formula & symmetry & case & experiment & theory & remark & result \\
\hline
copper thallium sulfide (Cu$_{3}$TlS$_{6}$) & #65 & - & - & DFT-r2SCAN & - & formation energy 0.00 eV per atom \\
KAlSiO$_{4}$ & #82 & -1% equibiaxial strain in (001) & - & mBEEF & - & hole mass (harmonic mean over directions) 2.553 m_e; median energy of the optical transitions 13.99 eV \\
FrCsPtH2 & I4mm & - & - & PET-MAD-S 1.6+D3(BJ) (machine-learned potential) & - & energy relative to the P4/mmm order -5.926 meV/atom \\
Ti-Rh-Al compound TiRh$_{2}$Al$_{5}$ & #8 & uniaxially strained by -0.8% along [001] & - & r2SCAN+D3(BJ) & - & density of states within about 0.2 eV of the Fermi level 0.468 states/eV per atom; energy relative to the unstrained cell 0.493 meV/atom; uniaxial stress, positive in tension -1.419 GPa \\
D022-TiNi$_{3}$ & - & - & - & DFT-r2SCAN & - & lattice constant a 3.563 Å; lattice constant c 7.233 Å; density 8.101 g/cm³; mean distance to the nearest neighbour 2.519 Å; shortest distance from Ni to another atom 2.519 Å \\
2H-WSe$_{2}$ & #194 & - & a = 3.282, c = 12.96 Å (diffraction), density = 9 g/cm³ (hexagonal) & r2SCAN+rVV10 & - & lattice constant a 3.305 Å; lattice constant c 13.17 Å; density 9.110 g/cm³; mean distance to the nearest neighbour 2.534 Å; shortest distance from W to its first shell of neighbours 2.534 Å; longest distance from W to its first shell of neighbours 2.534 Å \\
Ti-Co-Cu-Rh compound Ti$_{2}$Co$_{4}$CuRh & #123 & pressurized to 5 GPa & - & PET-OMat-S (machine-learned potential) & - & volume 11.8 Å³ per atom \\
VSiC$_{2}$ & #156 & uniaxially strained by +0.5% along [11-20] & - & DFT-r2SCAN & - & density of states within about 0.4 eV of the Fermi level 0.357 states/eV per atom; energy relative to the unstrained cell 0.293 meV/atom; uniaxial stress, positive in tension 1.682 GPa \\
strontium nickel copper phosphide (Sr$_{2}$NiCuP$_{2}$) & #187 & - & - & DFT (LDA) & doubtful: it includes the strain energy of another functional's geometry & formation energy -0.89 eV per atom \\
YLuAl2O6 & P-3m1 & +2% uniaxial strain along [1-100], other dimensions held & - & DFT-HSE06 & - & theoretical band gap 5.17 eV \\
Pt5PbP & P4/mmm & - & - & DFT-HSE06 & doubtful: it includes the strain energy of another functional's geometry & formation energy -0.40 eV per atom \\
C4H10Cl2N6O4Zn & P21/c & at 2 GPa & - & DFT-r2SCAN & doubtful: two programs disagree under PBEsol & change in volume -8.515 % \\